| crystal | space group | case | functional | remark | result | measured |
|---|---|---|---|---|---|---|
| Y4Ir3Pd | P4/mmm, tetragonal | - | DFT (LDA) | - | electronic density of states near the Fermi level (within about 0.2 eV) 0.498 states/eV per atom | - |
| Cd2MgSe2Te | Immm, orthorhombic | - | DFT-HSE06 | - | formation energy from the elements -0.75 eV atom⁻¹ | - |
| Sb2S2Se | R-3m, rhombohedral | under an applied pressure of 2 GPa | PBEsol+D3(BJ) | - | theoretical smallest valence-to-conduction band gap at the same k-point 0.321 eV | Sb2S2Se (alloy, Pnma): band gap = 1.42 eV (film, optical transmission) |
| SrCo2As2 | I4/mmm | - | DFT-r2SCAN | - | magnetization M 0.29 μ_B/atom | - |
| MgCd3TeS3 | Cm | - | HSEsol | - | hole effective mass mh* harmonically averaged over directions 0.401 m₀; Voigt–Reuss–Hill shear modulus 17.72 GPa; polycrystalline Young's modulus (Hill) 48.20 GPa; highest Gamma-point phonon wavenumber of the calculated cell 341.6 cm^-1; energy relative to the composition-weighted average of MgCd3Te4 and MgCd3S4 in their I-42m forms 24.05 meV/atom; Poisson's ratio νH in the Hill approximation 0.360 | - |
| Sr3InO | Pm-3m | on the lattice of Ba3InO | DFT-r2SCAN | - | electronic density of states near the Fermi level (within about 0.2 eV) 0.761 states/eV per atom; direction-averaged Drude plasma frequency 3.105 eV; bulk resistivity × MFP, directional mean 21.92 10⁻¹⁶ Ω m² | - |
| K2SrSnS4 | I-42m, tetragonal | under biaxial strain of -4.5% in the (001) plane, other dimensions fixed | DD-PBE0 | - | theoretical bandgap energy 4.01 eV | - |
| Zr3NbGa2C2 | P3m1, trigonal | - | DFT-r2SCAN | - | ρph(300 K) in the ab plane 42.59 μΩ cm; phonon resistivity ρph parallel to c at T = 300 K 64.19 μΩ cm; electron-phonon coupling strength λ 0.453; electron mean free path at 300 K 5.091 nm | - |
| Fe5S4 | I4/m, tetragonal | - | r2SCAN+rVV10 | - | average volume per atom 14.9 Å³ per atom | - |
| delafossite CuAlO2 | R-3m, rhombohedral | -3% (11-20) biaxial strain | DFT-r2SCAN | - | unit cell dimension c 16.46 Å; density 5.360 g/cm³; avg. NN distance rNN 1.822 Å; smallest first-neighbour distance of copper 1.813 Å; d_max from Cu to its first coordination shell 1.813 Å; strain perpendicular to the (11-20) plane 1.875 % | unstrained CuAlO2 (delafossite, R-3m): a = 2.858, c = 16.958 Å, density = 5.06 g/cm³ |
| AuRhCu2 | P4/mmm, tetragonal | - | PET-OMAD-S (machine-learned potential) | doubtful: it relaxed to a cell whose proportions differ from the given one's by over 8% | average volume per atom 13.3 Å³ per atom | - |
| BaCdAg2Zn | F222, orthorhombic | - | DFT-r2SCAN | - | average volume per atom 25.1 Å³ per atom | - |
| Mg2SrWO6 | C2/m | - | DFT-PBEsol | - | hole effective mass mh* harmonically averaged over directions 1.694 m₀; Voigt–Reuss–Hill shear modulus 54.11 GPa; polycrystalline Young's modulus (Hill) 142.0 GPa; Poisson's ratio νH in the Hill approximation 0.312; longitudinal wave velocity of the polycrystalline aggregate 6.167 km s⁻¹ | - |
| BaHBrCl | Pm, monoclinic | +1% (001) biaxial strain | DFT-r2SCAN | - | static εr 8.4 | - |
| MgCu2GeTe4 | I-42m | - | DFT-PBEsol | - | formation energy from the elements -0.23 eV atom⁻¹ | - |
| AuAlS2 | C2/c, monoclinic | +1.5% (001) biaxial strain | GW (G0W0 from HSE06) | - | theoretical smallest valence-to-conduction band gap at the same k-point 2.158 eV | - |
| rock-salt ZrN | Fm-3m, cubic | shear strain of +6.75% between the [001] and [110] directions | DFT-HSE06 | - | theoretical bandgap energy 0.00 eV | unstrained ZrN (NaCl type, Fm-3m): band gap = 0 eV (a metal, no gap) |
| zinc-blende BeSe | F-43m, cubic | - | DFT-r2SCAN | - | static εr 7.5 | - |
| HgCd4SSe4 | R3m, rhombohedral | - | HSE12s | - | theoretical smallest valence-to-conduction band gap at the same k-point 1.035 eV; hole effective mass mh* harmonically averaged over directions 0.262 m₀ | - |
| Zr3Nb3Ir2 | Pmm2, orthorhombic | - | SevenNet-0 (machine-learned potential) | - | frequency of the lowest Γ-point optical mode (negative values denote imaginary frequencies) 69.00 cm^-1 | - |
| Y5LiS8 | I-4, tetragonal | - | MACE-MPA-0 (machine-learned potential) | - | bulk modulus 74 GPa | - |
| Ga4Sb3As | R3m, rhombohedral | - | PET-OMAD-S (machine-learned potential) | - | average volume per atom 27.0 Å³ per atom | - |
| LaPtAs | I4_1md, tetragonal | +3% (110) biaxial strain | OFR2 | - | electronic density of states near the Fermi level (within about 0.2 eV) 0.459 states/eV per atom; E(ε) − E(0) 20.85 meV/atom; mean in-plane stress σ∥ (positive = tensile) 4.769 GPa | - |
| BeCdSeTe | Pmm2, orthorhombic | uniaxial strain ∥ [001]: +1% | DFT-PBEsol | - | average volume per atom 24.9 Å³ per atom | - |